First-principles data

When ordered Al₀.₅Ga₀.₅As (space group #8) is calculated with GGA-PBEsol, the calculated energy band gap is 1.0 eV.

When ZrGe2Si3O12 (space group P1) is calculated with MACE-MPA-0+D3(BJ) (machine-learned potential), the arithmetic mean of the Voigt and Reuss shear moduli is 23.80 GPa, the Hill-averaged Young's modulus is 58.60 GPa, the maximum zone-centre phonon frequency ω_max of the modelled cell is 1054 cm⁻¹, the polycrystalline Poisson's ratio ν (Hill average) is 0.231, the longitudinal sound speed in the polycrystalline material is 4.399 km/s and the transverse elastic wave velocity in the polycrystal is 2.602 km/s.

We ran PBEsol+D3 on an ordered GaP₀.₄As₀.₆(112̄0) slab (space group #160) (t_film = 7.9 Å) (remark: doubtful: it includes the strain energy of another functional's geometry) and found that its γ_surf is 0.9 J/m2.

We ran GGA-PBEsol on Mg2ZnO3 (space group P-3m1) and found that its a-axis length is 2.997 Å and its length of lattice vector c is 7.307 Å.

When a substitutional P impurity at the Se site (P_{Se}) (site 1 of 2) in ordered GaTe₀.₂₅Se₀.₅S₀.₂₅ (space group #156) (1 in every 8 substituted) is calculated with PBEsol+D3(BJ) (remark: doubtful), the total spin moment per cell is 0.331 Bohr magnetons and the largest single-site spin moment (m_max) is 0.028 Bohr magnetons.

We ran rev-vdW-DF2 on a two-dimensional structure of alpha-germanium selenide (4-layer-thick film) and found that its electron affinity is 3.9 eV. In the lab, GeSe (Pnma) shows an electron affinity of 4.27 eV (ionisation energy less the band gap).

When the (0 0 1) face of lanthanum yttrium oxide (LaYO₃) (space group #12) (t_film = 22.9 Å) is calculated with HSE06 hybrid DFT, the calculated direct band gap is 4.801 eV.

When a neutral Li interstitial defect (Liᵢ) in rosiaite-type strontium metaantimonate (vs. pure elements, 27 atoms/cell) is calculated with GGA-PBE (remark: doubtful: it includes the strain energy of another functional's geometry), the formation enthalpy is -0.5 eV.

We ran r2SCAN+rVV10 on PtOSe (space group P3m1) and found that its arithmetic mean of the Voigt and Reuss shear moduli is 50.44 GPa, its Hill-averaged Young's modulus is 127.8 GPa, its elastic tensor component C11 is 248.3 GPa, its elastic tensor component C12 is 84.17 GPa, its elastic tensor component C13 is 54.31 GPa and its elastic tensor component C33 is 80.71 GPa.

We ran DFT-LDA on a neutral Si vacancy (V_{Si}) in willemite-II silicon nitride (simulation box of 28 atoms) and found that its total spin moment per cell is 4 Bohr magnetons and its largest single-site spin moment (m_max) is 0.427 Bohr magnetons.

We ran GGA-PBE on WGeSn (space group #12) and found that its calculated energy band gap is 0.0 eV.

When the (112̄0) face of moncheite (platinum ditelluride) (t_film = 6.1 Å) is calculated with GGA-PBE, the DOS within ~0.2 eV of EF is 0.442 states/eV per atom.

We ran r2SCAN meta-GGA on Hf₂TiC₃ (space group #139) and found that its DOS within ~0.2 eV of EF is 0.123 states/eV per atom.

When the (001) surface of CrB-type CaSi (space group Cmcm) (7.7 Å film) is calculated with GGA-PBEsol, the work function Φ is 3.5 eV.

We ran HSE06 hybrid DFT on ordered PbS₀.₅Se₀.₅ (space group #25) and found that its calculated energy band gap is 1.0 eV. Measurements on PbS0.5Se0.5 (alloy, Fm-3m) find a band gap of 0.33 eV (300 K).

When a two-dimensional structure of WSeTe (space group #186) (4-layer-thick film) is calculated with PET-MAD-S 1.6+D3(BJ) (machine-learned potential), the cleavage energy Ecl is 0.5 J/m2.

When a Ga₂NP(112̄0) slab (space group #156) (t_film = 7.0 Å) is calculated with GGA-PBEsol, the VBM depth below vacuum is 5.3 eV.

We ran PET-OMat-S (machine-learned potential) on ordered Ge₀.₅Sn₁.₅SiN₄ (space group #6) and found that its arithmetic mean of the Voigt and Reuss shear moduli is 52.52 GPa, its Hill-averaged Young's modulus is 140.7 GPa, its maximum zone-centre phonon frequency ω_max of the modelled cell is 932.0 cm⁻¹, its GeSi₅N₈–GeSn₅N₈ mixing energy (Pm endmembers as reference) is 66.78 meV/atom, its polycrystalline Poisson's ratio ν (Hill average) is 0.339 and its calculated Vickers hardness (empirical relation) is 7.930 GPa.

We ran DFT-LDA on a BeGeAs₂(112̄0) slab (space group #160) (t_film = 3.8 Å) and found that its VBM depth below vacuum is 5.5 eV.

We ran GGA-PBEsol on a substitutional Cl impurity at the O site (Cl_{O}) (next to 4 Ni) in AuNiO₂ (space group #115) (25% Cl doping) and found that its a-axis length is 3.136 Å, its length of lattice vector c is 11.23 Å, its average of the 4 shortest interatomic distances from the doping site is 2.252 Å and its relative change in volume per atom is 17.05 %.

We ran rSCAN on a MgHf₂O₅(0 0 1) slab (space group #63) (t_film = 5.2 Å) (remark: doubtful: it includes the strain energy of another functional's geometry) and found that its γ_surf is 2.0 J/m2.

We ran PET-OMAD-S (machine-learned potential) on the (11-20) surface of wurtzite CdSe (space group P63mc) (6.4 Å film) and found that its γ_surf is 0.3 J/m2.

When an IrCu(112̄0) slab (space group #187) (t_film = 5.3 Å) is calculated with DFT-LDA, the DOS within ~0.2 eV of EF is 1.043 states/eV per atom.

When a delafossite silver indium oxide(112̄0) slab (t_film = 9.9 Å) is calculated with LAK, the electron affinity is 4.4 eV.

When Hf₄PtS₈Se₂ (space group #8) is calculated with r2SCAN+D3(BJ)-ATM (remark: doubtful: it includes the strain energy of another functional's geometry), the formation energy per atom is -1.5 eV per atom.

We ran vdW-DF-C09 on a neutral Si vacancy (V_{Si}) (site 2 of 5) in SnSi₅ (space group #164) (simulation box of 36 atoms) and found that its DOS within ~0.4 eV of EF is 0.185 states/eV per atom.

We ran DFT-LDA on a TiMo(1 0 0) slab (space group #65) (t_film = 6.3 Å) and found that its DOS within ~0.2 eV of EF is 1.544 states/eV per atom.

When the (010) surface of orthorhombic CaCl2 (space group Pnnm) (6.5 Å film) is calculated with GGA-PBEsol, the calculated direct band gap is 5.374 eV. When bulk CaCl2 (Pnnm) is measured, the band gap is 10.5 eV (single crystal, XPS and quantum yield).

We ran GGA-PBEsol on Sc₃In₂GaN₆ (space group #156) and found that its calculated maximum gap around the Fermi energy is 0.617 eV and its calculated gap between the highest occupied and lowest unoccupied levels is 0.617 eV.

When Fe3Ge (space group Pm-3m) is calculated with GGA-PBEsol, the volume is 12 Å³/atom. In the lab, Fe3Ge (P63/mmc) shows a volume of 12.21 Å³/atom (diffraction).

When an ordered Cd₀.₅Hg₀.₅S₀.₅Te₀.₅(112̄0) slab (space group #156) (t_film = 4.4 Å) is calculated with HSE06 hybrid DFT, the calculated direct band gap is 2.672 eV.

We ran DFT-LDA on a PdAuSn₆Bi₂(0 0 1) slab (space group #3) (t_film = 5.9 Å) and found that its calculated energy band gap is 0.0 eV.